First-principles data

At the DFT (PBE) level, BFe3P in Cmcm, orthorhombic shows a V/N of 10 A^3/atom.
According to MS2, cubic perovskite BaCrO3 in Pm-3m, cubic (remark: not the ground state) has a V/N of 12 A^3/atom.
According to PET-MAD-S 1.6 (machine-learned potential), CdAs2 in I4122 has a V/N of 26 A^3/atom.
At the DFT (r2SCAN) level, Ge3Ni4Si in Pm, monoclinic (under biaxial strain of +1% in the (001) plane) shows a V/N of 13 A^3/atom.
According to DFT-LDA, antiperovskite Ca3NSb has a V/N of 21 A^3/atom. Experimentally, it has a volume of 22.87 Å³/atom (diffraction).
At the DFT (PBE) level, CrN3W2 in P-6m2, hexagonal (remark: not the ground state) shows a V/N of 10 A^3/atom.
At the PET-OMat-S (machine-learned potential) level, CrHfN4Ti2 in P2/m, monoclinic (under biaxial strain of +1.6% in the (001) plane) shows a V/N of 10 A^3/atom.
At the SevenNet-0 (machine-learned potential) level, CuInW2O8 in P2 shows a V/N of 12 A^3/atom. When CuInW2O8 (C2/c) is measured, the volume is 11.68 Å³/atom (diffraction).
According to DFT (PBEsol), linnaeite (Co3S4) (under biaxial strain of -2% in the (001) plane) has a V/N of 14 A^3/atom. In the lab, unstrained Co3S4 (Fd-3m) shows a volume of 14.91 Å³/atom (diffraction).
According to PET-OMat-S (machine-learned potential), S2SeZn3 in P3m1, trigonal has a V/N of 21 A^3/atom.
At the DFT-LDA level, ClINa2 in R-3m, rhombohedral shows a V/N of 25 A^3/atom.
According to SevenNet-l3i5 (machine-learned potential), rhombohedral perovskite GaLaO3 has a V/N of 12 A^3/atom. Measurements on it find a volume of 11.91 Å³/atom (diffraction).